r2SCAN+rVV10 predicts that Tl7MoP8O16F16 (space group #12) has a magnetization M of 0.00 Bohr magnetons per atom.
HSE06 predicts that PbZn31S32 (space group #215) has a theoretical fundamental gap including spin–orbit effects of 2.31 eV.
HSE06 predicts that chalcopyrite ZnSiAs2 has a theoretical direct gap Eg^dir of 1.78 eV, a theoretical fundamental gap including spin–orbit effects of 1.72 eV, a density of 4.66 g cm⁻³ and an E_hull (compound itself excluded from the hull) of -92 meV per atom. When it is measured, the smallest direct gap is 2.13 eV (300 K, A transition, electroreflectance), the band gap is 1.74 eV (chalcopyrite, 300 K) and the density is 4.7 g/cm³ (chalcopyrite).
r2SCAN+rVV10 gives Rb2Pt2In (space group #71) a cell volume per atom of 27.8 Å3/atom.
r2SCAN+U gives SrV2O(PO4)2 (space group #62) (remark: the magnetic order is undecided) a magnetization M of 0.29 Bohr magnetons per atom.
HSEsol predicts that SrO2 (space group #15) has a cell volume per atom of 14.2 Å3/atom. In experiments on SrO2 (I4/mmm), the volume is 13.76 Å³/atom (diffraction).
r²SCAN predicts that the (11-3) Ti2Pd5 surface (space group #15) has a surface energy per unit area of 1.77 J/m2.
HSE06 predicts that BeAu2HfTe4 (space group #111) has a theoretical direct gap Eg^dir of 2.04 eV, a theoretical fundamental gap including spin–orbit effects of 1.64 eV, a density of 7.70 g cm⁻³ and an E_hull (compound itself excluded from the hull) of 23 meV per atom.
r²SCAN gives NaMg2Zr2TaN6 (space group #70) a cell volume per atom of 11.3 Å3/atom.
r2SCAN+rVV10, without spin-orbit coupling, over all directions predicts that GaS (space group #84) has an electron band mass of 1.78 m_e.
PBEsol predicts that Y2AlSi (space group P21/m) has an average formation energy E_f for a vacancy set of 2.41 eV.
r²SCAN gives raspite (PbWO4) a static εr of 22.9. Experiment gives PbWO4 (I41/a) a static permittivity of 21.4 (ceramic, microwave frequency).
r²SCAN gives the (012) BeAl2SiO6 surface (space group #53) a surface energy per unit area of 1.58 J/m2.
r²SCAN gives V_Cu[0] in Cs6Cu12ScTi2Mo2ReTe8Se12S4 (space group #6) a change in total supercell magnetisation on introducing a vacancy of 0.00 Bohr magnetons.
r2SCANh predicts that Ag16B15NO32 (space group #1) has a cell volume per atom of 14.4 Å3/atom.
r2SCAN+U gives the (100) Ti11IrO24 surface (space group #5) (on: cation) an adsorption energy E_ads of CO on a surface metal or metalloid cation of -0.34 eV and an adsorption energy E_ads of H2O on a surface metal or metalloid cation of -0.82 eV.
r²SCAN predicts that Ba2Nb4O7 (space group #139) has a magnetization M of 0.00 Bohr magnetons per atom.
r2SCAN+U gives LiNiO2 (space group #12) a theoretical bandgap energy of 0.58 eV. As measured, LiNiO2 (R-3m) has a band gap of 0.4 eV (powder).
r2SCAN+U+rVV10 gives CsMoTcO7 (space group #36) a K0 of 41 GPa.
r²SCAN predicts that NiGa2 (space group #139) has a density of 7.54 g cm⁻³, an E_hull (compound itself excluded from the hull) of 16 meV per atom, a cohesive energy per atom of 3.79 eV/atom and an electronic density of states at the Fermi level N(EF) of 0.29 per eV per atom.
r²SCAN gives HfTi2Ru2Ir (space group #164) a modulus of rigidity (G) of 89 GPa and an elastic modulus of 236 GPa.
HSEsol gives In16Ga15Si2P31 (space group Pm) a theoretical bandgap energy of 0.54 eV.
r²SCAN predicts that Ba2InNb3O10 (space group #38) has a density of 5.53 g cm⁻³ and a cohesive energy per atom of 6.27 eV/atom.
HSE06 gives HgCdO2 (space group #166) a theoretical direct gap Eg^dir of 2.02 eV, a theoretical fundamental gap including spin–orbit effects of 2.03 eV, a density of 8.61 g cm⁻³ and an E_hull (compound itself excluded from the hull) of -26 meV per atom.